DFT (PBE) run on Na2SeO4 (Fddd) finished: lattice parameter a = 6.194 angstrom, cell parameter along the b axis = 10.35 angstrom, c lattice constant = 12.77 angstrom [measured: a = 6.099, b = 10.163, c = 12.59 Å (diffraction, on the paper's own axes)]
AM05 run on A15 Mo3Ge, neutral missing Ge atom (V_Ge), supercell of 32 atoms finished: DOS within ~0.4 eV of E_F = 0.486 states/eV per atom
PBE+D3(BJ) run on cobalt nickel oxide (CoNiO4) (P2/m) finished: lattice parameter a = 4.384 angstrom, cell parameter along the b axis = 2.814 angstrom, c lattice constant = 4.876 angstrom, ρ = 5.013 g cm⁻³, average distance from each atom to its closest neighbor = 1.871 angstrom, angle β between the conventional lattice vectors a and c = 90.11 °
DFT (PBEsol) run on copper, thin (111)-oriented layer, approximately 10 Å thick, with In on the outermost Cu sites finished: average distance from each atom to its closest neighbor = 2.530 angstrom, thickness between the outermost atoms = 9.085 angstrom, distance from a substituent to the closest unsubstituted atom of the slab = 2.872 angstrom
Stillinger-Weber (force field) run on W3Te2Se4, isolated sheet (remark: doubtful: the cell and its end members may not have kept one structure) finished: ΔE_mix vs. isostructural 2D WTe2 and 2D WSe2 = 21.02 meV atom⁻¹
DFT (PBE) run on lithium disilicate (Ccc2), Cl dopant on an O site (Cl_O) (2-fold site), site fraction 1/20 finished: total magnetic moment per cell = 1 μB, highest spin magnetic moment among all atomic sites = 0.486 μB
DFT (PBEsol) run on Ru-Pt compound Ru3Pt5 (C2/m), neutral missing Ru atom (V_Ru) (next to 5 Pt and 7 Ru), supercell of 24 atoms finished: DOS within ~0.4 eV of E_F = 1.124 states/eV per atom
DFT (PBE) run on InSb3Se4S2, isolated sheet (remark: doubtful: it includes the strain energy of another functional's geometry) finished: ΔE_f = -0.3 eV/atom
HSE06 hybrid DFT run on SnGe2S2Se3Te, isolated sheet (remark: doubtful: this k-mesh is coarse for a metal) finished: E_vac − E_F = 5.5 eV
SevenNet-l3i5 (machine-learned potential) run on aluminum gallium nitride (Al5GaN6) (P31m) finished: Hill shear modulus = 111.3 GPa, Young's modulus (Voigt–Reuss–Hill average) = 279.7 GPa, single-crystal elastic constant C11 = 352.0 GPa, single-crystal elastic constant C12 = 132.3 GPa, single-crystal elastic constant C13 = 100.3 GPa, single-crystal elastic constant C33 = 358.1 GPa
PBEsol+D3(BJ) run on ordered In0.8Ga0.2P (Imm2) finished: harmonic average of the effective mass of holes over crystal directions = 0.137 m_0
DFT (PBE) run on cobalt nickel silicide (CoNiSi2) (Pmm2), (110) slab, 8.7 Å thick finished: theoretical bandgap = 0.0 eV
PET-OMat-S (machine-learned potential) run on CdZnSSe (Pmm2) finished: incompressibility = 54 GPa
DFT (PBE) run on ilmenite magnesium metastannate, (11-20) slab, 8.0 Å thick finished: average distance from each atom to its closest neighbor = 2.023 angstrom, film thickness (nucleus to nucleus) = 7.371 angstrom, min. internuclear distance = 1.925 angstrom
PET-MAD-S 1.6 (machine-learned potential) run on Li-Ag compound LiAg (I4_1/amd), (001) slab, 7.5 Å thick finished: surface formation energy = 0.7 J m-2
PET-MAD-S 1.6 (machine-learned potential) run on vacancy-ordered double perovskite cesium hexachlorostannate finished: V/N = 32 Å³ per atom [measured: volume 30.77 Å³/atom (diffraction)]
r2SCAN+D3(BJ) run on Hf2S2SeTe (P3m1), neutral Li interstitial defect (Li_i), supercell of 24 atoms finished: maximum host-atom displacement Δr_max = 0.197 angstrom
r2SCAN+D3(BJ) run on BiSbSeTe2 (R3m), sheet, 2 layers (remark: doubtful) finished: EA = 4.1 eV
HSE06 hybrid DFT run on germanium-III, (001) slab, 9.0 Å film with H-terminated surfaces finished: EA = 3.6 eV
DFT (PBE) run on zinc-blende boron arsenide, (110) slab, 21.9 Å thick finished: EA = 4.8 eV
PBE0@PBE run on monoclinic KO3Cl, (010) slab, 11.2 Å thick finished: EA = 0.6 eV
r2SCAN meta-GGA run on Mn-Pt compound Mn3Pt (P6_3/mmc) finished: DOS at E_F = 0.449 states/eV per atom
r2SCAN0+D4 run on Hg3Sb2S2Cl8 (C2/m) finished: theoretical bandgap = 4.6 eV
MACE-MPA-0 (machine-learned potential) run on PtPdSi2 (Pmc21) finished: incompressibility = 166 GPa